Formula & Symmetry & Case & Functional & Remark & Result & lab value \\
\hline
Cd4S3Se & Amm2 & +1.5% uniaxial strain along [010] & Stillinger-Weber (force field) & - & V/N 25.7 Å3/atom & - \\
Pb3CdSe2Te2 & R3m, #160 & +1.5% shear deformation between [11-20] and [1-100] & GFN1-xTB (tight binding) & - & ΔE vs. the undeformed cell 0.551 meV atom⁻¹; shearing stress 0.426 GPa & - \\
MnCo3 & P4/mmm, #123 & under biaxial strain of +1% in the (001) plane & revPBE & - & electronic density of states near the Fermi level (within about 0.2 eV) 0.931 states/eV per atom; mean magnitude of the group velocity on the Fermi surface 2.280 10⁵ m/s; electron spin polarization in an energy window around EF -65.57 %; maximum site-projected spin moment 3.292 μB; ΔE vs. the undeformed cell 1.405 meV atom⁻¹; average in-plane stress (σxx + σyy)/2 (tensile > 0) 1.345 GPa & unstrained Co0.75Mn0.25 (alloy, Fm-3m): ordered moment = 0.6 μB (for Co, average moment) \\
ordered GaP0.625As0.25Sb0.125 & R3m, #160 & in the In8P5As2Sb lattice & PBEsol & - & calculated band-gap energy 0.00 eV & - \\
rocksalt lithium chloride & Fm-3m, #225 & under biaxial strain of +1.5% in the (110) plane & r2SCAN & - & electron effective mass 0.47 m₀ & - \\
MnPtSe2 & P-3m1, #164 & - & PBE & - & mean distance to the closest neighbouring atom 2.657 Å; unit-cell parameter a 3.926 Å; length of lattice vector c 5.603 Å; mean Se-site bond distance (CN = 6) 2.665 Å & - \\
chalcopyrite CuGaSe2 & I-42d & +0.5% uniaxial strain along [110] & revPBE+D3(BJ) & - & V/N 21.6 Å3/atom & unstrained CuGaSe2 (I-42d): volume = 21.76 Å³/atom (293 K, diffraction) \\
RePdAgIn & F-43m & on the lattice of MnPdAgIn & PBE & - & net magnetic moment μ 0.59 μB per atom & - \\
AuIn2Sn2 & I4mm & - & TPSS & - & V/N 24.4 Å3/atom & - \\
Lu4AlNbO10 & Cc, #9 & under biaxial strain of -1.2% in the (100) plane & PBE & - & orientationally averaged effective hole mass (harmonic average) 5.449 m₀; ΔE vs. the undeformed cell 1.796 meV atom⁻¹; average in-plane stress (σxx + σyy)/2 (tensile > 0) -1.696 GPa & - \\
hcp Re & P63/mmc & at 10 GPa & LDA & - & V/N 14.0 Å3/atom & Re (P63/mmc) at ambient pressure: volume = 14.71 Å³/atom (diffraction) \\
NbNiAl2 & I4/mmm & - & r2SCAN & - & electronic density of states near the Fermi level (within about 0.2 eV) 0.699 states/eV per atom; mean magnitude of the group velocity on the Fermi surface 3.107 10⁵ m/s & - \\
PtNi3 & Pmmm, #47 & uniaxial strain ∥ [010]: +0.8% & PBEsol & - & electronic density of states near the Fermi level (within about 0.2 eV) 1.558 states/eV per atom; electron spin polarization in an energy window around EF -71.57 %; maximum site-projected spin moment 0.732 μB; ΔE vs. the undeformed cell 0.277 meV atom⁻¹; applied uniaxial stress (σ > 0 for tension) 1.289 GPa & - \\
ZrSi2C2Sn & Imm2, #44 & in the GeSi2C2Sn lattice & optB88-vdW & - & electronic density of states near the Fermi level (within about 0.2 eV) 0.594 states/eV per atom & - \\
HfSi4C5 & I-4, #82 & - & PBEsol & - & Debye temperature derived from elastic moduli 669.5 K & - \\
laffittite (AgHgAsS3) & - & under biaxial strain of +1% in the (001) plane & PBE+D3 & - & electron effective mass 0.52 m₀ & - \\
PdAu3Sn2 & C2/m & +0.75% biaxial strain in the (001) plane & PBE & - & electronic density of states near the Fermi level (within about 0.4 eV) 0.388 states/eV per atom; ΔE vs. the undeformed cell 0.393 meV atom⁻¹; average in-plane stress (σxx + σyy)/2 (tensile > 0) 0.388 GPa & - \\
GaN (gallium mononitride) & - & - & PBE & - & εs 10.8 & static permittivity = 10 (wurtzite) \\
YAgGe & P-62m, #189 & - & PBE & doubtful: the k-mesh, or the interpolation on it, may be too coarse & electronic density of states near the Fermi level (within about 0.2 eV) 0.142 states/eV per atom & - \\
InSb3Se2Te4 & Cm, #8 & - & PBEsol & - & crystallographic density Dx 6.423 g/cm3; mean distance to the closest neighbouring atom 2.877 Å; unit-cell parameter a 19.83 Å; unit-cell edge length b 4.178 Å; length of lattice vector c 7.257 Å; lattice parameter β (conventional cell) 99.02 deg & - \\
BaCd2P2 & P-3m1 & - & PBE & - & V/N 26.2 Å3/atom & - \\
AuCu3Sn4 & C2, #5 & - & PBE+D3(BJ) & doubtful: it includes the strain energy of another functional's geometry & E_f -0.07 eV per atom & - \\
Mo (molybdenum) & - & - & PBE & - & B0 259 GPa & bulk modulus = 260 GPa (bcc, 293 K, adiabatic) \\
ZrSi5C2Ge4 & Cm, #8 & - & PET-OMat-S (machine-learned potential) & - & lowest q = 0 optical phonon frequency ν_opt (minus sign if imaginary) 44.44 cm^-1 & - \\